Computed values

Sc4Pd2NiZn (R-3m), (11-20) surface, 6.9 Å film
functional: HSE03
average DOS within approximately ±0.2 eV of the Fermi level: 0.607 states/eV per atom

Al4As3Sb (I212121), neutral Sb vacancy, 32-atom cell, from the pure elements
functional: BEEF-vdW
remark: doubtful: it includes the strain energy of another functional's geometry
formation energy E_f: 2.90 eV

SmSF (P4/nmm)
functional: PBEsol
length of lattice vector a: 3.854 Å
c-axis length: 6.832 Å
observed: a = 3.884, c = 6.88 Å (diffraction)

rhombohedral AgSb2Te4 (R-3m), atomically thin sheet, 1 layer thick
functional: optB88-vdW
average DOS within approximately ±0.2 eV of the Fermi level: 0.540 states/eV per atom